According to HSE06, a (1 0 0) slab of Mg-La-Ga-Al compound MgLaGa2Al in I-4m2 (10.8 Å thick) has a computed E_gap of 0.0 eV.

According to HSEsol, an I-for-Br substitution in a sheet of C3NH5Br (sublattice concentration 1/4) has a computed maximum bandgap in the neighbourhood of the Fermi energy of 4.529 eV and a computed electronic gap between occupied and empty levels of 4.529 eV.

According to PBEsol+SOC, TiCrP8 (titanium chromium phosphide) in C2 has a magnetization M of 0.1 Bohr magnetons per atom.

According to HSE06, the (11-20) surface of InAl3N2As2 in P3m1 (3.6 Å film) has a computed E_gap of 2.8 eV.

At the r2SCAN level, Ta12Ir3Rh in Fm-3 shows a density of 17.38 g/cm^3, an average distance from each atom to its closest neighbor of 2.647 angstrom, a lattice constant a of 10.29 angstrom, an average bond length from Ir to its 12 closest atoms of 2.875 angstrom and an average bond length from Rh to its 12 closest atoms of 2.879 angstrom.

According to r2SCAN, a (11-20) slab of Ti3Pt2NiSi3 (titanium platinum nickel silicide) in P3m1 (4.1 Å thick) (remark: doubtful: the gap is so narrow that the bands may be crossed or inverted) has a computed smallest valence-to-conduction band gap at the same k-point of 0.156 eV.

According to PBEsol, the Au-In compound AuIn in Cmcm has a volume per atom of 21 Å3/atom.

According to HSE12s, a (0001) slab of Co-Ni-Cu compound CoNi3Cu2 in P-3m1 (6.1 Å thick) (remark: doubtful) has a work function φ of 4.5 eV.

At the MS1 level, Pt4SSe5Te2 in P3m1 shows a DOS within ~0.4 eV of E_F of 0.293 states/eV per atom.

At the BEEF-vdW level, a neutral missing Mg atom in MgMoO4 (magnesium molybdenum oxide) in Cmcm (calculated in a cell of 36 atoms) shows a computed maximum bandgap in the neighbourhood of the Fermi energy of 3.110 eV and a computed electronic gap between occupied and empty levels of 0.602 eV. As measured, MgMoO4 (C2/m) has an optical gap of 4.97 eV (the energy at which the edge's Urbach tails converge, from 100 to 500 K, by optical absorption, on a single crystal).

According to HSE06, a neutral missing Y atom (6-fold site) in Y-Al compound Y3Al2 in P4/mbm (supercell size: 30 atoms, chemical potential limit: Y-rich) (remark: doubtful: it includes the strain energy of another functional's geometry) has a formation energy of 3.5 eV.

According to r2SCAN+rVV10, an In-for-Sn substitution (next to 3 Br and 3 I) in Sn3Br2I4 in P-3m1 (sublattice concentration 1/12) (remark: doubtful: the moment doesn't fit the electron count, so bands are partly filled on this k-mesh) has a net magnetic moment of the simulation cell (spin only) of 0.778 μ_B and a maximum site-projected spin moment of 0.281 μ_B.